Simulation summary

With hybrid DFT (HSE06), we obtain for a germanium-on-silicon substitution (site 1 of 3) in TiSi6C7 (space group Imm2, orthorhombic) (16.7% Ge-doped) a calculated width of the largest electronic gap close to EF of 1.844 eV and a calculated E_gap (HOMO-LUMO) of 1.844 eV.
Calculations on Te substituting for As in Rb2NaAs (space group P63/mmc) (1 in 8) with DFT (r2SCAN) yield a calculated width of the largest electronic gap close to EF of 0.374 eV and a calculated E_gap (HOMO-LUMO) of 0.000 eV.
In the lab, undoped GaN (2H, P63mc) shows a band gap of 3.4 eV. Calculations on Pt substituting for Ga in wurtzite GaN (space group P63mc) (1 in 18) with hybrid DFT (HSE06) yield a calculated width of the largest electronic gap close to EF of 1.733 eV, a calculated E_gap (HOMO-LUMO) of 1.733 eV, a net magnetic moment of the simulation cell (spin only) of 3 μ_B and a maximum local spin moment of 1.248 μ_B.
With RS-DDH, we obtain for ordered In0.25Al0.75N (space group Amm2, orthorhombic) a calculated width of the largest electronic gap close to EF of 3.537 eV and a calculated E_gap (HOMO-LUMO) of 3.537 eV.
Calculations on N substituting for O (site 5 of 7) in BaH2SiP4O14 (space group P-1) (7.14% N) with DFT (r2SCAN) yield a calculated width of the largest electronic gap close to EF of 4.145 eV and a calculated E_gap (HOMO-LUMO) of 2.552 eV.
Calculations on neutral copper on the tellurium site (3-fold site) in CuScSrTe3 (space group Cmcm, orthorhombic) (36-atom supercell) with vdW-DF3-opt1 yield a calculated width of the largest electronic gap close to EF of 0.603 eV and a calculated E_gap (HOMO-LUMO) of 0.000 eV.
Calculations on a platinum-on-rhodium substitution in RhKO2 (space group R-3m, rhombohedral) (substituted fraction x = 1/7) with DFT (r2SCAN) yield a calculated width of the largest electronic gap close to EF of 1.188 eV and a calculated E_gap (HOMO-LUMO) of 0.000 eV.
In experiments on undoped GeSe2 (amorphous), the optical gap is 2.18 eV (298 K, Tauc gap). Calculations on Mo substituting for Ge in GeSe2 (space group I-42d) (1 in 10) with r²SCAN+D3(BJ) (remark: doubtful) yield a calculated width of the largest electronic gap close to EF of 0.701 eV.
In experiments on undoped AgAlSnSe4 (tetragonal), the band gap is 1.85 eV. Calculations on P substituting for Se in AgAlSnSe4 (space group I-4) (1 in 20) with DFT (LDA) (remark: doubtful) yield a calculated width of the largest electronic gap close to EF of 0.470 eV.
Calculations on HgCu2SiS3Te (space group Cm, monoclinic) with B1WC yield a calculated width of the largest electronic gap close to EF of 1.305 eV and a calculated E_gap (HOMO-LUMO) of 1.305 eV.
Calculations on ordered InP0.375As0.625 (space group P3m1, trigonal) with HSEsol yield a calculated width of the largest electronic gap close to EF of 0.560 eV and a calculated E_gap (HOMO-LUMO) of 0.560 eV.
In the lab, Bi4Si3O12 (I-43d) shows an optical gap of 4.35 eV (single crystal, transmission cut-off wavelength). Calculations on bismuth orthosilicate (Bi4Si3O12) (space group I-43d, cubic) with evGW0@r²SCAN yield a calculated width of the largest electronic gap close to EF of 5.958 eV and a calculated E_gap (HOMO-LUMO) of 5.958 eV.
With DFT (r2SCAN), we obtain for neutral selenium on the mercury site (next to 4 S) in ordered Hg0.5Zn0.5S0.75Se0.25 (space group Cm, monoclinic) (32-atom supercell) a calculated width of the largest electronic gap close to EF of 0.566 eV and a calculated E_gap (HOMO-LUMO) of 0.566 eV.
Calculations on a phosphorus-on-oxygen substitution (site 15 of 15) in Al10Ge2O19 (space group Cmc21, orthorhombic) (substituted fraction x = 1/38) with RS-DDH yield a calculated width of the largest electronic gap close to EF of 3.300 eV, a calculated E_gap (HOMO-LUMO) of 3.300 eV, a net magnetic moment of the simulation cell (spin only) of 1 μ_B and a maximum local spin moment of 0.408 μ_B.
With DFT (r2SCAN), we obtain for AlScLu2O6 (space group R3, rhombohedral) a calculated width of the largest electronic gap close to EF of 4.675 eV and a calculated E_gap (HOMO-LUMO) of 4.675 eV.
Calculations on a nitrogen-on-sulfur substitution (site 1 of 3) in SnPb5S3Se3 (space group P3m1, trigonal) (substituted fraction x = 1/9) with hybrid DFT (HSE06) yield a calculated width of the largest electronic gap close to EF of 0.573 eV and a calculated E_gap (HOMO-LUMO) of 0.000 eV.
With DD-r²SCANH, we obtain for Cu3PS4 (space group Pmn21) a calculated width of the largest electronic gap close to EF of 2.159 eV and a calculated E_gap (HOMO-LUMO) of 2.159 eV.
With r²SCAN50, we obtain for Na2CoSnO4 (space group P2/m) a calculated width of the largest electronic gap close to EF of 6.517 eV, a calculated E_gap (HOMO-LUMO) of 6.517 eV and a maximum local spin moment of 2.783 μ_B.
As measured, undoped Mo3S4 (Mo6PbS8 type, R-3) has a band gap of 0 eV (a metal, no gap). Calculations on a fluorine-on-sulfur substitution (4-fold site) in Chevrel-phase Mo3S4 (substituted fraction x = 1/16) with hybrid DFT (HSE06) yield a calculated width of the largest electronic gap close to EF of 0.659 eV and a calculated E_gap (HOMO-LUMO) of 0.000 eV.
With HISS, we obtain for a neutral vacancy on the phosphorus sublattice (site 2 of 4) in ordered In0.25Al0.75P (space group R3m, rhombohedral) (32-atom supercell) (remark: doubtful) a calculated width of the largest electronic gap close to EF of 0.724 eV, a net magnetic moment of the simulation cell (spin only) of 0.500 μ_B and a maximum local spin moment of 0.053 μ_B.
Calculations on a palladium-on-copper substitution in GaCuBe2Te4 (space group I-42m, tetragonal) (substituted fraction x = 1/4) with DD-r²SCANH yield a calculated width of the largest electronic gap close to EF of 0.775 eV and a calculated E_gap (HOMO-LUMO) of 0.000 eV.
Calculations on P substituting for Te in InSiTe3 (space group P-31m) (1 in 18) with PBEsol+D3 yield a calculated width of the largest electronic gap close to EF of 0.350 eV and a calculated E_gap (HOMO-LUMO) of 0.000 eV.
Calculations on Sr2ZrTiO6 (space group C2/m) with LC-ωPBE yield a calculated width of the largest electronic gap close to EF of 9.538 eV and a calculated E_gap (HOMO-LUMO) of 9.538 eV.
With DFT-PBEsol, we obtain for a neutral vacancy on the oxygen sublattice (site 3 of 6) in Ti2HfO6 (space group P1, triclinic) (36-atom supercell) a calculated width of the largest electronic gap close to EF of 2.638 eV and a calculated E_gap (HOMO-LUMO) of 0.054 eV.
Calculations on SnZn2Si2O8 (space group C2/m, monoclinic) with hybrid DFT (HSE06) yield a calculated width of the largest electronic gap close to EF of 3.551 eV and a calculated E_gap (HOMO-LUMO) of 3.551 eV.
In the lab, undoped CdKCO3F (P-6m2) shows an optical gap of 5.11 eV (powder, diffuse reflectance). Calculations on a chlorine-on-oxygen substitution in CdKCO3F (space group P-6c2, hexagonal) (substituted fraction x = 1/18) with hybrid DFT (HSE06) yield a calculated width of the largest electronic gap close to EF of 4.189 eV and a calculated E_gap (HOMO-LUMO) of 0.000 eV.
Calculations on a neutral vacancy on the bismuth sublattice (4-fold site) in Bi3Mg4Cs (space group P4/mmm, tetragonal) (32-atom supercell) with DFT (r2SCAN) yield a calculated width of the largest electronic gap close to EF of 0.531 eV and a calculated E_gap (HOMO-LUMO) of 0.000 eV.
Calculations on a neutral Hg-on-Te antisite (site 1 of 6) in Mg2Cd5HgTe8 (space group Cm) (32-atom cell) with hybrid DFT (HSE06) (remark: doubtful: the k-points may have missed a band edge, or a crossing of bands) yield a calculated width of the largest electronic gap close to EF of 0.320 eV and a calculated E_gap (HOMO-LUMO) of 0.320 eV.
With PBEsol+D3(BJ), we obtain for an oxygen-on-sulfur substitution in Cs2SeS2 (space group Cmc21, orthorhombic) (substituted fraction x = 1/12) a calculated width of the largest electronic gap close to EF of 0.887 eV and a calculated E_gap (HOMO-LUMO) of 0.887 eV.
With vdW-DF3-opt2, we obtain for neutral interstitial cesium in TiCsO6I (space group P312, trigonal) (27-atom supercell) a calculated width of the largest electronic gap close to EF of 1.833 eV and a calculated E_gap (HOMO-LUMO) of 0.000 eV.
As measured, undoped InN (P63mc) has a band gap of 0.7 eV (approximate). With DFT-PBEsol, we obtain for a bismuth-on-indium substitution in wurtzite indium mononitride (substituted fraction x = 1/18) a calculated width of the largest electronic gap close to EF of 0.245 eV and a calculated E_gap (HOMO-LUMO) of 0.245 eV.
In the lab, undoped Si3N4 (amorphous) shows a band gap of 5.0 eV (stoichiometric). With HSE03, we obtain for Sb substituting for Si in β-Si3N4 (space group P63/m) (1 in 12) (remark: doubtful: a hybrid seldom loses a moment, so this one has probably kept a false state from its start) a calculated width of the largest electronic gap close to EF of 2.741 eV, a calculated E_gap (HOMO-LUMO) of 0.000 eV, a net magnetic moment of the simulation cell (spin only) of 0.000 μ_B and a maximum local spin moment of 0.000 μ_B.